DFT results

At the GGA-PBEsol level, orthorhombic Ru₂CuAl (Pmn2₁, #31) (+1.5% isotropic strain within the (001) plane) shows a length of lattice vector a of 4.389 angstrom, a lattice parameter b of 4.622 angstrom, a c-axis lattice parameter of 5.218 angstrom, a mass density of 9.184 g/cm³, an average nearest-neighbour interatomic distance of 2.596 angstrom and a minimum first-shell distance around Cu of 2.594 angstrom.

According to GGA-PBE, monoclinic Cr₂WMoN₄ (Cm, #8) (+2.4% isotropic strain within the (100) plane) has a length of lattice vector a of 11.84 angstrom, a lattice parameter b of 2.864 angstrom, a c-axis lattice parameter of 4.958 angstrom, a mass density of 9.560 g/cm³, an average nearest-neighbour interatomic distance of 2.092 angstrom and a minimum first-shell distance around W of 2.103 angstrom.

At the GGA-PBE level, Hf2Ta5C7 (I4/mmm) (+3% uniaxial strain along [110]) shows a length of lattice vector a of 3.241 angstrom, a c-axis lattice parameter of 31.46 angstrom, a mass density of 13.53 g/cm³, an average nearest-neighbour interatomic distance of 2.234 angstrom, a minimum first-shell distance around Hf of 2.253 angstrom and a maximum distance from Hf to its first-shell neighbors of 2.331 angstrom.

At the GGA-PBE level, rhombohedral ordered Ga₀.₆Al₀.₄Sb (R3m, #160) shows a length of lattice vector a of 4.402 angstrom, a c-axis lattice parameter of 53.84 angstrom, a mass density of 4.809 g/cm³, an average nearest-neighbour interatomic distance of 2.693 angstrom, a minimum first-shell distance around Ga of 2.688 angstrom and a maximum distance from Ga to its first-shell neighbors of 2.696 angstrom.

At the r²SCAN level, rhombohedral Hf₂ZrTi₂O₁₀ (R3m, #160) shows a length of lattice vector a of 3.526 angstrom, a c-axis lattice parameter of 42.47 angstrom, a mass density of 7.670 g/cm³ and an average nearest-neighbour interatomic distance of 2.106 angstrom.

According to GGA-PBE, rhombohedral ordered W₀.₂₅Mo₀.₇₅ (R3̄m, #166) has a length of lattice vector a of 8.959 angstrom, a c-axis lattice parameter of 2.746 angstrom, a mass density of 12.31 g/cm³, an average nearest-neighbour interatomic distance of 2.744 angstrom, a minimum first-shell distance around W of 2.744 angstrom and a maximum distance from W to its first-shell neighbors of 2.746 angstrom.

According to GGA-PBE, NbN (I41md) has a length of lattice vector a of 2.911 angstrom, a c-axis lattice parameter of 10.33 angstrom, a mass density of 8.113 g/cm³, an average nearest-neighbour interatomic distance of 2.224 angstrom and a min. NN distance for Nb of 2.224 angstrom. Experiment gives NbN (fcc, Fm-3m) a density of 8.4 g/cm³ (298 K).

At the GGA-PBEsol level, Sn2Ge3Si3 (Cm) (+1.2% uniaxial strain along [100]) shows a length of lattice vector a of 27.16 angstrom, a lattice parameter b of 4.092 angstrom, a c-axis lattice parameter of 7.096 angstrom, a mass density of 4.566 g/cm³, an average nearest-neighbour interatomic distance of 2.448 angstrom and a minimum first-shell distance around Sn of 2.545 angstrom.

According to GGA-PBE, orthorhombic RhCuAl (Fmmm, #69) (remark: doubtful) has a length of lattice vector a of 4.908 angstrom.

According to PBE+D3(BJ), trigonal Bi₃Te₂Se (P3m1, #156) (-2.4% isotropic strain within the (0001) plane) has a length of lattice vector a of 4.259 angstrom, a c-axis lattice parameter of 23.95 angstrom, a mass density of 8.483 g/cm³, an average nearest-neighbour interatomic distance of 3.018 angstrom, a minimum first-shell distance around Te of 3.039 angstrom and a maximum distance from Te to its first-shell neighbors of 3.473 angstrom.

At the GGA-PBEsol level, wurtzite BeO (+1% isotropic strain within the (0001) plane) shows a length of lattice vector a of 2.723 angstrom, a c-axis lattice parameter of 4.361 angstrom, a mass density of 2.966 g/cm³, an average nearest-neighbour interatomic distance of 1.654 angstrom, a minimum first-shell distance around Be of 1.654 angstrom and a maximum distance from Be to its first-shell neighbors of 1.658 angstrom. Experiment gives unstrained BeO (hexagonal, P63mc) a = 2.7, c = 4.39 Å. Experiment gives unstrained BeO (wurtzite, P63mc) a density of 3.02 g/cm³ (ceramic, 298 K).

At the GGA-PBEsol level, tetragonal TeMoO₆ (P4/mmm, #123) shows a length of lattice vector a of 3.788 angstrom, a c-axis lattice parameter of 7.570 angstrom, a mass density of 4.884 g/cm³ and an average nearest-neighbour interatomic distance of 1.890 angstrom.

At the r²SCAN level, trigonal Al₂NP (P3m1, #156) shows a length of lattice vector a of 3.463 angstrom, a c-axis lattice parameter of 5.754 angstrom, a mass density of 2.749 g/cm³ and an average nearest-neighbour interatomic distance of 2.022 angstrom.

At the PBE+D3(BJ) level, GaAlB2N4 (P3m1) shows a length of lattice vector a of 2.757 angstrom, a c-axis lattice parameter of 23.29 angstrom, a mass density of 3.777 g/cm³ and an average nearest-neighbour interatomic distance of 1.689 angstrom.

At the GGA-PBEsol level, trigonal ordered Sn₀.₂Si₀.₈C (P3m1, #156) (+1.5% isotropic strain within the (0001) plane) shows a length of lattice vector a of 3.227 angstrom, a c-axis lattice parameter of 13.02 angstrom, a mass density of 4.119 g/cm³, an average nearest-neighbour interatomic distance of 1.910 angstrom, a minimum first-shell distance around Sn of 2.064 angstrom and a maximum distance from Sn to its first-shell neighbors of 2.191 angstrom.

According to GGA-PBEsol, triclinic Ga₆As₃PSb₂ (P1, #1) (+3% isotropic strain within the (001) plane) has a length of lattice vector a of 7.278 angstrom, a lattice parameter b of 7.278 angstrom, a c-axis lattice parameter of 7.009 angstrom, a mass density of 5.052 g/cm³, an average nearest-neighbour interatomic distance of 2.476 angstrom and a minimum first-shell distance around As of 2.472 angstrom.

According to GGA-PBEsol, Ba2HfZrO6 (P4/mmm) (-1% uniaxial strain along [110]) has a length of lattice vector a of 4.151 angstrom, a c-axis lattice parameter of 8.343 angstrom, a mass density of 7.398 g/cm³, an average nearest-neighbour interatomic distance of 2.242 angstrom, a minimum first-shell distance around Ba of 2.915 angstrom and a maximum distance from Ba to its first-shell neighbors of 2.955 angstrom.

At the GGA-PBE level, orthorhombic Ag₂Cu₂OS (Cmm2, #35) (-2% strain applied along the [100] axis) shows a length of lattice vector a of 6.174 angstrom, a lattice parameter b of 7.735 angstrom, a c-axis lattice parameter of 4.789 angstrom, a mass density of 5.676 g/cm³, an average nearest-neighbour interatomic distance of 1.990 angstrom and a minimum first-shell distance around S of 2.118 angstrom.

According to PBE+U, tetragonal K₂MnSe₂O₇ (P4̄2₁m, #113) has a length of lattice vector a of 8.979 angstrom and a c-axis lattice parameter of 5.587 angstrom.

At the GGA-PBE level, monoclinic HfZr₃C₂N₂ (Cm, #8) shows a length of lattice vector a of 10.89 angstrom, a lattice parameter b of 3.281 angstrom, a c-axis lattice parameter of 5.683 angstrom, a mass density of 8.375 g/cm³, an average nearest-neighbour interatomic distance of 2.306 angstrom and a conventional unit cell angle β of 100.0 °.

At the r²SCAN level, InGaSTe (Fmmm) (at 1 GPa) shows a length of lattice vector a of 6.910 angstrom, a lattice parameter b of 10.88 angstrom, a c-axis lattice parameter of 11.42 angstrom, a mass density of 5.327 g/cm³, an average nearest-neighbour interatomic distance of 2.776 angstrom and a minimum first-shell distance around Ga of 3.303 angstrom.

At the PBE+U level, orthorhombic Ag₅CrO₄ (Pmn2₁, #31) shows a length of lattice vector a of 9.162 angstrom, a lattice parameter b of 5.885 angstrom and a c-axis lattice parameter of 5.766 angstrom.

According to GGA-PBE, Na2LiS3 (Amm2) (at 4.5 GPa) has a length of lattice vector a of 5.049 angstrom, a lattice parameter b of 12.45 angstrom, a c-axis lattice parameter of 7.136 angstrom, a mass density of 2.208 g/cm³, an average nearest-neighbour interatomic distance of 2.420 angstrom and a minimum first-shell distance around S of 2.090 angstrom.

At the GGA-PBEsol level, hcp Tc (-1.2% strain applied along the [11̄00] axis) shows a length of lattice vector a of 2.702 angstrom, a c-axis lattice parameter of 4.365 angstrom, a mass density of 11.68 g/cm³, an average nearest-neighbour interatomic distance of 2.683 angstrom, a minimum first-shell distance around Tc of 2.683 angstrom and a maximum distance from Tc to its first-shell neighbors of 2.737 angstrom. In the lab, unstrained Tc (P63/mmc) shows a density of 11490 kg/m³ (isotope 99Tc). In the lab, unstrained Tc (hcp, P63/mmc) shows a = 2.735, c = 4.388 Å.

According to GGA-PBEsol, Ti3AlN (Pm-3m) has a length of lattice vector a of 4.086 angstrom, a mass density of 4.494 g/cm³, an average nearest-neighbour interatomic distance of 2.212 angstrom, a minimum first-shell distance around Al of 2.889 angstrom and a maximum distance from Al to its first-shell neighbors of 2.889 angstrom. When it is measured, a = 4.112 Å (cubic).

According to GGA-PBEsol, TaSnC2 (P63mc) (at 5 GPa) has a length of lattice vector a of 3.413 angstrom, a c-axis lattice parameter of 11.61 angstrom, a mass density of 9.182 g/cm³, an average nearest-neighbour interatomic distance of 2.084 angstrom and an average nearest-neighbor distance at the 4-coordinate Sn site of 2.161 angstrom.

According to r²SCAN, GeSi7 (Pm) has a length of lattice vector a of 6.369 angstrom, a lattice parameter b of 3.850 angstrom, a c-axis lattice parameter of 6.667 angstrom, a mass density of 2.735 g/cm³, an average nearest-neighbour interatomic distance of 2.357 angstrom and a conventional unit cell angle β of 90.00 °.

According to GGA-PBE, rhombohedral ordered Mg₀.₄Zn₀.₆O (R3m, #160) has a length of lattice vector a of 3.268 angstrom, a c-axis lattice parameter of 39.79 angstrom, a mass density of 4.396 g/cm³, an average nearest-neighbour interatomic distance of 1.992 angstrom, a minimum first-shell distance around Mg of 1.985 angstrom and a maximum distance from Mg to its first-shell neighbors of 1.993 angstrom.

At the PBE+D3(BJ) level, W2S3Se (P3m1) (-0.5% biaxial strain in the (0001) plane) shows a length of lattice vector a of 3.168 angstrom, a c-axis lattice parameter of 12.32 angstrom, a mass density of 8.418 g/cm³, an average nearest-neighbour interatomic distance of 2.426 angstrom, a minimum first-shell distance around S of 2.403 angstrom and a maximum distance from S to its first-shell neighbors of 2.411 angstrom.

According to DFT-LDA, CuAu-ordered GaAlAs2 (P-4m2) (+1% uniaxial strain along [001]) has a length of lattice vector a of 3.970 angstrom, a c-axis lattice parameter of 5.680 angstrom, a mass density of 4.573 g/cm³, an average nearest-neighbour interatomic distance of 2.440 angstrom, a minimum first-shell distance around Al of 2.443 angstrom and a maximum distance from Al to its first-shell neighbors of 2.443 angstrom.

At the PBE+D3(BJ) level, BiSbSe2Te (R3m) (-1.2% biaxial strain in the (0001) plane) shows a length of lattice vector a of 4.121 angstrom, a c-axis lattice parameter of 29.13 angstrom, a mass density of 7.164 g/cm³, an average nearest-neighbour interatomic distance of 2.896 angstrom, a minimum first-shell distance around Sb of 2.813 angstrom and a maximum distance from Sb to its first-shell neighbors of 3.128 angstrom. Measurements on unstrained BiSbSe2Te (R3m) find a = 4.16, c = 29.41 Å (powder XRD of crushed crystals).

At the GGA-PBEsol level, Na2LiSbO4 (P-6m2) (+0.5% biaxial strain in the (0001) plane) shows a length of lattice vector a of 3.620 angstrom, a c-axis lattice parameter of 9.193 angstrom, a mass density of 3.799 g/cm³, an average nearest-neighbour interatomic distance of 2.071 angstrom, a minimum first-shell distance around Sb of 1.872 angstrom and a maximum distance from Sb to its first-shell neighbors of 2.090 angstrom.